First-principles data

Crystal	Space group	Case	Theory	Remark	Result	experiment
monoclinic yttrium niobate (001)	P2/c	10.5-Å-thick slab	DFT-r2SCAN	-	EA 3.55 eV	-
orthorhombic LaZnPO	Pmmn	neutral P-site vacancy, biaxial ε∥ = +0.5%, (100) plane in the ordered lattice's basis, cell size 32 atoms, μi at pure-element values	SevenNet-0 (machine-learned potential)	-	E_f 2.00 eV	-
In6TeSe2S3	Cm	-	rev-vdW-DF2	-	theoretical E_gap 0.28 eV	-
tetragonal SrPbHfTiO₆	I4̄	-	SevenNet-l3i5 (machine-learned potential)	-	ΔHf -2.84 eV atom⁻¹	-
monoclinic ordered In₀.₅Ga₀.₂₅Al₀.₂₅As₀.₇₅P₀.₂₅ (010)	Cm	8.2-Å-thick slab	DFT-PBEsol	-	ionization energy 5.16 eV	-
rhombohedral ordered Zn₀.₇₅Cd₀.₂₅Cl₂	R3̄m	-	rev-vdW-DF2	doubtful	mh* (harmonic average over directions) 1.399 m_e	-
trigonal ordered Mg₀.₅Cd₀.₅S (112̄0)	P3m1	4.0-Å-thick slab	HSE06@PBE	-	theoretical direct band gap 3.982 eV	-
cubic Ca₃ZnO₄	P4̄3m	-	DFT-PBE	-	ΔHf -2.38 eV atom⁻¹	-
trigonal boron arsenide	P3m1	free-standing 2D crystal, 3L	HSE06@PBE	-	theoretical direct band gap 1.012 eV	bulk BAs (zinc blende, F-43m): smallest direct gap = 4.12 eV (300 K, spectroscopic ellipsometry)
Na₂HgO₂	-	(110) slab, around 7 angstroms thick, outermost mercury swapped out for lead	DFT-HSE06	-	theoretical E_gap 2.35 eV	-
orthorhombic vanadium diboride	Cmmm	-	PET-OMAD-S (machine-learned potential)	-	average volume per atom 7.7 Å3/atom	VB2 (P6/mmm): volume = 7.93 Å³/atom (295 K, diffraction)
rhombohedral NiFe	R3̄m	neutral Ni-site vacancy, nickel-rich, 32 atoms/cell	PET-OMat-S (machine-learned potential)	-	E_f 1.91 eV	-
tetragonal NaAgSc₂Te₄	P4/mmm	-	DFT-r2SCAN	-	unit-cell parameter a 6.006 Å; cell parameter along the c axis 5.913 Å; volumetric mass density 5.693 g/cm³; mean nearest-neighbor separation 2.956 Å; average distance between Te and its 6 nearest neighbours 2.987 Å	-
tetragonal LaNiBN	P4/nmm	F incorporated on the N sublattice, 12.5% F substitution	DFT-PBE	-	average DOS within approximately ±0.4 eV of the Fermi level 0.445 states/eV per atom	-
monoclinic MnFe₂Pd₃Ni₆	Pm	neutral Ni-site vacancy (next to 2 Fe, 2 Mn, 4 Ni and 4 Pd), 24 atoms/cell	DFT-PBEsol	-	mean outward relaxation of the nearest neighbours around the defect -0.015 Å; maximum atomic displacement in the host lattice 0.104 Å	-
TiTaO4	P21/c	-	DFT-PBE	-	average distance between Ta and its 6 nearest neighbours 2.011 Å	-
monoclinic Sn₄Bi₂Se₇	C2/m	-	AM05	doubtful: the average over energy may be far from the value at the Fermi level itself, and can even change the other way	average DOS within approximately ±0.4 eV of the Fermi level 0.159 states/eV per atom	-
cubic copper thiochromite	Fd3̄m	-	DFT (LDA)	-	total magnetic moment per atom 0.71 μ_B/atom	saturation moment per atom = 0.654 μB (spinel, 4 K)
Ga₆Te₃Se₂S	-	free-standing 2D crystal	DFT-r2SCAN	doubtful	ionization energy 5.73 eV	-
monoclinic ordered Sb₂Se₁.₅Te₁.₅	P2/m	free-standing 2D crystal, thickness 1 layer	HSE03	-	ionization energy 5.21 eV	-
rhombohedral ordered In₀.₆Al₀.₄N	R3m	Ti incorporated on the In sublattice (site 2 of 3), sublattice concentration 1/12	DFT-PBE	-	unit-cell parameter a 3.365 Å; cell parameter along the c axis 41.87 Å; mean dopant-site bond length (CN = 4) 1.950 Å; relative change in volume per atom -0.891 %	-
Pb2SeS	P4/mmm	-	r²SCAN+rVV10	-	average volume per atom 27.5 Å3/atom	-
Si3GeC2	C2	-	DFT-PBE	-	average DOS within approximately ±0.4 eV of the Fermi level 0.198 states/eV per atom	-
monoclinic ordered MgSe₀.₇₅Te₀.₂₅ (010)	Cm	10.7-Å-thick slab	DFT (LDA)	-	EA 3.63 eV	-
thortveitite-type scandium disilicate	-	-	DFT-PBEsol	-	shortest interatomic distance 1.617 Å	-
rhombohedral CrCl3	R-3	neutral Cl vacancy, 32-atom cell	rVV10	-	mean outward relaxation of the nearest neighbours around the defect 0.177 Å; maximum atomic displacement in the host lattice 0.179 Å	-
tetragonal SrMgSnZrO₆	I4̄	-	rigid-ion Morse (force field)	-	average volume per atom 12.9 Å3/atom	-
orthorhombic InGaAlSb₃	Pmm2	Se incorporated on the Sb sublattice (site 4 of 6), sublattice concentration 1/12	DFT-PBEsol	-	energy of substitution -0.19 eV	-
rhombohedral Mn₃Fe₃Si₂	R3m	-	DFT-PBE	doubtful	average DOS within approximately ±0.4 eV of the Fermi level 0.767 states/eV per atom; spin polarization near EF 48.45 %; largest single-site spin moment (m_max) 2.409 μB	-
monoclinic AgSbBr₄	P2/m	free-standing 2D crystal, 3L	SCAN	-	theoretical E_gap 1.58 eV	-
KCd4P3	R-3m	neutral P-on-Cd antisite (3-fold site), under -3% of biaxial strain in the (0001) plane, 32-atom cell, from the pure elements	DFT-PBEsol	-	E_f 1.31 eV	-
1T-titanium diselenide	-	neutral Ti-site vacancy, titanium-rich, 27 atoms/cell	SevenNet-l3i5 (machine-learned potential)	doubtful: it includes the strain energy of another functional's geometry	E_f 5.01 eV	-